Q: What does HSE06 give for RhSrGe3 (space group I4mm, No. 107)?
A: The density of states within about 0.2 eV of the Fermi energy is 0.292 states/eV per atom.

Q: What does rSCAN give for Al2PbSrO6 (space group Fm-3m, No. 225)?
A: The V/N is 10.7 Å³ per atom.

In the lab, ThNF (R-3m) shows a = 4.009, c = 20.229 Å.
Task: estimate the HSE06 result for ThNF (space group R-3m).
Answer: unit-cell parameter a 3.997 angstrom and unit cell dimension c 20.31 angstrom

Q: What does r2SCAN+D3(BJ)-ATM give for a two-dimensional (2D) nanosheet of VZrHfS6 (space group Cm, No. 8) (1L)?
A: The ionization potential (IP) is 6.42 eV.

Q: What does MVS give for a film with its surfaces parallel to the (100) planes of Zn2AgPt2 (≈7-Å-thick layer with the outermost Pt substituted by Pd, indices in the ordered crystal's lattice basis)?
A: The calculated energy band gap is 0.00 eV.

Q: What does MACE-MPA-0+D3(BJ) (machine-learned potential) give for the (110) surface plane of Al2Sr3Ge4 (space group C2/m, No. 12) (3.9 Å thin film)?
A: The specific surface energy is 0.87 J/m².

Q: What does r2SCAN give for Hf_V in A15 PdV3 (1 out of 24)?
A: The unit-cell parameter a is 4.810 angstrom, the doped-site bond distance d_avg, averaged over the 14 nearest neighbours is 2.856 angstrom and the relative change in volume per atom is 1.822 %.

Q: What does HSE06+D3(BJ) give for TiGeTe4 (space group Cmc21) (remark: doubtful: it includes the strain energy of another functional's geometry)?
A: The heat of formation is -0.44 eV/atom.

Q: What does MACE-MPA-0 (machine-learned potential) give for the (110) surface of TiTcCoSn (space group F-43m) (4.3 Å film)?
A: The specific surface energy is 1.66 J/m².

Q: What does EAM (force field) give for the (11-20) surface of FePt2Au (space group R-3m) (5.5 Å film)?
A: The specific surface energy is 2.06 J/m².

Task: estimate the TM result for Ar_i× in ZnAuCa4 (space group P4/mmm, No. 123) (24-atom supercell, elemental reference states) (remark: doubtful: it includes the strain energy of another functional's geometry).
Answer: defect formation enthalpy ΔH_f 2.41 eV

Task: estimate the PBEsol result for the (11-20) surface of V4ZnGeC2 (space group P-6m2) (7.3 Å film).
Answer: specific surface energy 2.84 J/m²

Q: What does PBEsol give for WRh3 (space group I4/mmm)?
A: The lowest optical phonon frequency at Γ (imaginary shown as negative) is 106.5 1/cm.

Q: What does HSE06 give for V_Mg× in Ag2Au5Mg (space group C2/m, No. 12) (32-atom supercell, elemental reference states) (remark: doubtful: it includes the strain energy of another functional's geometry)?
A: The defect formation enthalpy ΔH_f is 2.04 eV.

Q: What does PET-MAD-S 1.6 (machine-learned potential) give for V_Te× (site 3 of 3) in Pb6SeTe5 (space group Pmmm, No. 47) (24-atom supercell, elemental reference states)?
A: The defect formation enthalpy ΔH_f is 2.24 eV.

Task: estimate the SevenNet-l3i5 (machine-learned potential) result for In2AlF6 (space group C2/m).
Answer: V/N 16.0 Å³ per atom